Computed values

crystal, symmetry, system, method, result, lab value
Cu2Sb-type MnAlGe, "P4/nmm, #129", -, SOGGA, density of states N(E) averaged over approximately EF ± 0.4 eV 0.558 states/eV per atom; spin polarization near the Fermi level -37.09 %; largest atomic spin magnetic moment 1.813 μ_B, "ordered moment 1.4 μB (powder, for Mn, neutron diffraction)"
triclinic Ta2PTe7I2, "P1, #1", long dopant–dopant distance, DFT (LDA), calculated electronic gap between occupied and empty levels 0.109 eV, -
(010)-oriented monoclinic K2HgTe2 surface, "C2/m, #12", 7.0 Å thick layer, DFT-r2SCAN, IP 5.0 eV, -
(10-10)-oriented hexagonal FeB4 surface, "P63/mmc, #194", 9.9 Å thick layer, PBEsol+DMFT, maximum dynamically screened moment of a d shell in the paramagnetic state 1.073 μ_B; largest instantaneous d-electron local moment 1.989 μ_B; quasi-particle mass in units of the bare band mass 1.808, -